ZnB12O24H10 (P21/c)
functional: revPBE
atomic volume: 10 Å³/atom
experimental value: volume 8.94 Å³/atom (296 K, diffraction)